1. Ca₂CuOI₆ [No. 12], without spin polarization: r2SCAN+rVV10 density ρ 4.58 g/cm³, cohesive energy Ec 3.14 eV/atom
2. AlS [No. 10], temperature: 300: DFT-r2SCAN phonon thermal conductivity κph in the direction where it is highest, from the Boltzmann equation with r2SCAN at 300 K 20.08 W/m-K, average LTC at 300 K excluding isotope scattering, from r2SCAN Boltzmann transport calculations 11.45 W/m-K, 4ph scattering rate Γ_4ph normalised by the total rate for heat-carrying modes at 300 K (BTE with r2SCAN force constants) 7.3 %, mean free path above which phonons carry half of the heat at 300 K (Boltzmann transport, r²SCAN) 56.9 nm, r2SCAN-BTE κl ∥ a at 300 K 9.02 W/m-K, lattice thermal conductivity along the b axis at 300 K (BTE, r2SCAN) 20.08 W/m-K
3. Tb2Hf2O7 [Fd-3m]: DFT-r2SCAN (remark: 4f moments left out) magnetization M 0.0 μB per atom
4. K₂Ge₂O₃ [No. 199]: DFT-HSE06 calculated bandgap 2.5 eV
5. Fr₂SiO₃ [No. 12]: DFT-PBEsol bulk modulus B0 28 GPa
6. Ca3SnTe4 [P4/mmm]: r2SCAN+rVV10 E_f -1.5 eV/atom
7. Tc₄C(10-14) slab [No. 166]: DFT-r2SCAN work function 4.6 eV
8. Fe₂Ge₃ [No. 116]: DFT-r2SCAN maximum local magnetic moment 1.87 Bohr magnetons, magnetisation μ0M 0.00 T
9. Y₁₇Bi₃HF₅₉ [No. 6]: DFT-r2SCAN magnetization M 0.0 μB per atom
10. ErCo₂B₂ [No. 139]: DFT-r2SCAN density ρ 8.95 g/cm³, ΔE vs. competing phases -37 meV/atom, DOS(EF) 0.30 per eV per atom
11. Cd2AsI [Pna21]: r2SCAN+rVV10 rigidity modulus 9 GPa, tensile modulus 25 GPa
12. CaMnB4 [P4/mmm]: r2SCAN+DMFT at 600 K with a fixed double counting relative resistivity variation (assumed scattering rate 1/τ → 0.1/τ) 39 %, paramagnetic PF (DMFT, 600 K) 0.9 μW/(cm K²), paramagnetic-state electron thermal conductivity at 600 K from dynamical mean-field theory 10.4 W/m-K
13. Ca₅Sm₂Rh(40-1) slab [No. 12]: DFT-PBEsol surface energy γ 0.5 J/m2
14. Pd4CdSi3 [Pmn21]: DFT-r2SCAN calculated bandgap 0.0 eV
15. AlSi₃C₃N [No. 156]: PBE0 magnetization M 0.0 μB per atom
16. HfTaWB₂ [No. 127]: DFT-r2SCAN volume per atom 13 Å³/atom
17. Zr3Ta2Ge3 [P63/mcm], (10-11) surface: DFT-r2SCAN surface energy γ 2.1 J/m2
18. HfTaSi [No. 129]: DFT-r2SCAN magnetization M 0.0 μB per atom
19. Cu2IrO5 [C2/c]: r2SCAN, with independent particles imaginary part of the film's refractive index at 365 nm 1.18, refractive index n of the film at 365 nm 1.74
20. Pb₂Se₁₁ [No. 4]: DEVSIM and ngspice, from AMSET on HSE06's bands single-stage delay time τd in the ring oscillator 5.5 ps, RO energy/cycle per stage 2.57 fJ
21. ZrTa₃S₈ [No. 51]: vdW-DF-cx E_f -1.2 eV/atom
22. WMo3Se8 [P-6m2]: HSE06+D3 volume per atom 19 Å³/atom
23. Sr4Ti5Si4O22 [C2/m]: DFT-r2SCAN E_f -3.3 eV/atom
24. La₂Cu₂O₅ [No. 62]: r2SCAN+U volume per atom 13 Å³/atom; vs experiment: La2Cu2O5 (Pbam): volume = 12.53 Å³/atom (diffraction)